Simulation summary

Within r2SCAN meta-GGA, the (0001) surface of Ca2ZnSn3 (space group P63/mmc) is found to have a surface energy σ of 0.7 J/m^2.

Within GGA-PBEsol, VCrGeC (space group P-3m1) is found to have a net spin moment of 0.0 μB/atom.

BaV3O8 (space group P2_1/m) was studied in r2SCAN+U, where its net spin moment equals 0.0 μB/atom.

BaSr4O5 (space group R-3m) was studied in r2SCAN+rVV10, where its shear elastic modulus equals 55 GPa and its modulus of elasticity equals 138 GPa.

Within r2SCAN meta-GGA, Al2SbP (space group P-4m2) is found to have a shear elastic modulus of 40 GPa and a modulus of elasticity of 102 GPa.

The (100) surface of A15 Nb3Pt (space group Pm-3n) was studied in r2SCAN meta-GGA, where its surface energy σ equals 2.5 J/m^2.

V2PdC (space group P63/mmc) was studied in r2SCAN+DMFT at 600 K with a fixed double counting, paramagnetic, where its DMFT-calculated electronic gap of the paramagnet equals 0.0 eV, its correlation-induced mass enhancement calculated with DMFT equals 1.20, its DMFT Sommerfeld coefficient C_el/T per formula unit equals 9.5 mJ/(mol K²), its largest equal-time local moment ⟨m_z²⟩^(1/2) from dynamical mean-field theory (DMFT) equals 1.78 Bohr magnetons and its maximum persistent local magnetic moment along one axis in the paramagnetic state (DMFT) equals 0.19 Bohr magnetons.

PbO (space group P4/nmm) was studied in r2SCAN meta-GGA, where its V/N equals 21 Å³/atom. Experimentally, it has a volume of 19.83 Å³/atom (295 K, diffraction).

Within r2SCAN meta-GGA, DyPd15Sn4 (space group P4/mmm) is found to have an enthalpy of formation of -0.6 eV per atom.

Within r2SCAN meta-GGA, ThSi (space group Cmcm) (no spin) is found to have a ρ of 8.84 g cm⁻³, a crystal binding energy relative to isolated atoms of 6.01 eV per atom and an electronic DOS g(E_F) of 0.57 per eV per atom. In the lab, ThSi (FeB type, Pnma) shows a density of 9.08 g/cm³ (x-ray).

MnFeCo2 (space group Fm-3m) was studied in r2SCAN meta-GGA, where its ρ equals 8.27 g cm⁻³, its energy relative to competing phases equals 19 meV/atom, its crystal binding energy relative to isolated atoms equals 4.52 eV per atom and its electronic DOS g(E_F) equals 0.38 per eV per atom.

KNa3Mg4F12 (space group Pm) was studied in r2SCAN meta-GGA, where its ρ equals 3.10 g cm⁻³, its energy relative to competing phases equals 17 meV/atom and its crystal binding energy relative to isolated atoms equals 4.59 eV per atom.

SrPb3S4 (space group Pm-3m) was studied in HSE06 hybrid DFT, where its computed bandgap equals 0.9 eV.

The (10-13) surface of YCuSeS (space group P3m1) was studied in r2SCAN meta-GGA, where its surface energy σ equals 0.5 J/m^2.

W7Cr (space group Im-3m) was studied in r2SCAN meta-GGA, where its enthalpy of formation equals 0.1 eV per atom.

Within r2SCAN meta-GGA, ZrTi2Ga4 (space group I4/mmm) is found to have a ρ of 6.68 g cm⁻³, an energy relative to competing phases of -6 meV/atom, a crystal binding energy relative to isolated atoms of 4.36 eV per atom and an electronic DOS g(E_F) of 0.62 per eV per atom.